Computed values

According to WC, Au6InSn (Fm-3m) (remark: doubtful: it includes the strain energy of another functional's geometry) has an enthalpy of formation of -0.06 eV atom⁻¹. According to DFT-PBEsol, Ag2LiAsTe2Se2 (C2) has an enthalpy of formation of -0.16 eV atom⁻¹. At the MACE-MPA-0 (machine-learned potential) level, strontium titanate (SrTiO3) (R-3) shows an enthalpy of formation of -3.20 eV atom⁻¹. As measured, SrTiO3 (perovskite, Pm-3m) has a formation enthalpy of -1653 kJ/mol (galvanic cell measurements). According to vdW-DF, Cd4HgSe2Te3 (R3m) has an enthalpy of formation of -0.44 eV atom⁻¹. According to hybrid DFT (HSE06), CaAu2AlS4 (I-42m) (remark: doubtful: it includes the strain energy of another functional's geometry) has an enthalpy of formation of -0.86 eV atom⁻¹. At the DFT (LDA) level, SrAl2Y (Fm-3m) shows an enthalpy of formation of -0.22 eV atom⁻¹. According to DFT (r2SCAN), Fe3GaN (Pm-3m) (remark: doubtful: a missing or small moment may come from starting with too little spin, or none) has an enthalpy of formation of 0.14 eV atom⁻¹. At the DFT (r2SCAN) level, Mg2LaNbO6 (R3) shows an enthalpy of formation of -3.15 eV atom⁻¹. According to DFT-PBEsol, Ga3AlN3As (Cm) has an enthalpy of formation of -0.47 eV atom⁻¹. At the PET-OMat-S (machine-learned potential) level, MnGe4SSe4 (R3m) (remark: not the ground state) shows an enthalpy of formation of -0.26 eV atom⁻¹. According to PET-OMat-S (machine-learned potential), TaRuRhGa (F-43m) has an enthalpy of formation of -0.51 eV atom⁻¹. According to DFT-PBEsol, La2AsSe (P4/mmm) has an enthalpy of formation of -1.83 eV atom⁻¹. According to MACE-MPA-0+D3(BJ) (machine-learned potential), BeCd3Te4 (P-43m) has an enthalpy of formation of -0.30 eV atom⁻¹. At the MACE-MPA-0 (machine-learned potential) level, Sc2SeP (R-3m) shows an enthalpy of formation of -1.64 eV atom⁻¹. According to DFT (r2SCAN), GePbSi2C3Sn (Cm) has an enthalpy of formation of 0.59 eV atom⁻¹. At the PET-MAD-S 1.6 (machine-learned potential) level, K2PtF4 (P4/mmm) shows an enthalpy of formation of -2.36 eV atom⁻¹. According to MACE-MPA-0 (machine-learned potential), Pb2Hg2SeTe3 (R-3m) has an enthalpy of formation of -0.21 eV atom⁻¹. At the DFT-PBEsol level, RuPdSi2 (P4/mmm) shows an enthalpy of formation of -0.48 eV atom⁻¹. At the RPA@r2SCAN level, TiVB4 (P6/mmm) shows an enthalpy of formation of -0.88 eV atom⁻¹. According to MACE-MPA-0 (machine-learned potential), MgNi3B (Pm-3m) has an enthalpy of formation of -0.27 eV atom⁻¹. At the DFT (r2SCAN) level, CsVN2 (Fd-3m) shows an enthalpy of formation of -0.96 eV atom⁻¹. According to DFT (LDA), Cd2HgZn3S6 (P3m1) (remark: doubtful: it includes the strain energy of another functional's geometry) has an enthalpy of formation of -0.69 eV atom⁻¹. According to DFT (LDA), SrPd2Ga3 (P6/mmm) has an enthalpy of formation of -0.66 eV atom⁻¹. According to DFT (LDA), SrCu2Ga3 (P6/mmm) has an enthalpy of formation of -0.34 eV atom⁻¹. According to PET-OMat-S (machine-learned potential), Mg2Cd2Zn2TeSe5 (Pm) has an enthalpy of formation of -0.77 eV atom⁻¹. At the DFT (r2SCAN) level, ZnHfO3 (R3c) shows an enthalpy of formation of -2.86 eV atom⁻¹. According to vdW-DF3-opt2, BaAuSn2Ge (I4mm) has an enthalpy of formation of -0.53 eV atom⁻¹. At the SCAN+rVV10 level, MoAu5 (Cmmm) (remark: not the ground state; doubtful: it includes the strain energy of another functional's geometry) shows an enthalpy of formation of 0.21 eV atom⁻¹. According to DFT (LDA), SnGe4Se4Te (R3m) has an enthalpy of formation of -0.21 eV atom⁻¹. According to r2SCAN+SOC, HfPdIn2 (P4/mmm) has an enthalpy of formation of -0.43 eV atom⁻¹. According to DFT (r2SCAN), Ga3AlSb4 (P3m1) has an enthalpy of formation of -0.23 eV atom⁻¹. At the DFT (r2SCAN) level, MgHf2Ir (Fm-3m) shows an enthalpy of formation of -0.37 eV atom⁻¹.